Calculated properties

compound & space group & system & method & volume per atom [Å^3/atom] & measured \\
\hline
Au1 I1 & P-3m1 & - & r2SCAN+rVV10 & 30.5 & Au1 I1 (P42/ncm): volume = 32.48 Å³/atom (diffraction) \\
Bi1 Ga1 Ge2 Te5 & Cm & - & r2SCAN meta-GGA & 32.9 & - \\
Ta1 W4 & R-3m & (11-20)-plane biaxial strain: +1% & HSE06 hybrid DFT & 16.3 & - \\
ordered HfSe1.75S0.25 & Cm & - & DFT-LDA & 23.1 & - \\
B7 N3 P2 Sb2 & R3m & - & HSE06 hybrid DFT & 10.8 & - \\
Ge3P4 & P63/m & - & DFT (PBEsol) & 23.0 & - \\
As2 Ga6 P1 Sb3 & P3m1 & - & r2SCAN+D4 & 25.0 & - \\
GeBi2S4 & R-3m & at 1.5 GPa & r2SCAN+rVV10 & 23.5 & - \\
SnGe7As8Se8 & P2 & - & PET-OMat-S+D3(BJ) (machine-learned potential) & 25.7 & - \\
H1 K1 S1 & I4mm & - & DFT (PBEsol) & 24.7 & - \\
Ca2 Ga1 In1 N2 & P4mm & - & DFT (PBEsol) & 16.7 & - \\
ordered InSb0.75P0.25 & Cm & -1% strain applied along the [001] axis & DFT (PBEsol) & 32.0 & - \\